Calculated properties

BaSn (P63/mmc)
functional: SCAN
remark: doubtful: it includes the strain energy of another functional's geometry
formation energy per atom: -0.60 eV/atom

Ni4BSi (P4/mmm)
functional: r2SCAN meta-GGA
mean atomic volume: 10.7 Å³ per atom

Pb3ZrTi2O9 (P4/mmm), at a pressure of 1.5 GPa
functional: r2SCAN meta-GGA
mean atomic volume: 12.9 Å³ per atom

Ta3Zr2Fe2 (C2/m), -2.4% biaxial strain in the (001) plane
functional: r2SCAN meta-GGA
mean atomic volume: 17.1 Å³ per atom

Pt4In3Al (I4/mmm)
functional: optPBE-vdW
mean atomic volume: 17.7 Å³ per atom

Ga2Al4P3Sb3 (P-4m2), biaxial ε_∥ = -2.4%, (001) plane
functional: HSE06 hybrid DFT
mean atomic volume: 23.8 Å³ per atom

NaFeO2 (R-3m), on the lattice of NaCoO2
functional: r2SCAN meta-GGA
net magnetization: 1.25 μ_B/atom
experiment: unstrained NaFeO2 (R-3m): saturation moment per atom = 1.25 μB (in a saturating field, pulsed-field magnetization to 25 T)

NO2 (P-1)
functional: PET-MAD-S 1.6+D3(BJ) (machine-learned potential)
mean atomic volume: 13.0 Å³ per atom
experiment: NO2 (P21/c): volume = 13.54 Å³/atom (228 K, diffraction)

C6H13ClN2 (Cmc21), at a pressure of 2 GPa
functional: DD-RSH-CAM
theoretical minimum vertical band gap: 8.413 eV

TaW7 (C2/m)
functional: r2SCAN meta-GGA
shortest W nearest-neighbor distance: 2.745 angstrom

SrMgPd2Zn (I-4m2)
functional: DFT (PBEsol)
bulk modulus B: 71 GPa

Pd3Co2In2 (C2/m), -3% biaxial strain in the (100) plane
functional: MVS
net magnetization: 0.53 μ_B/atom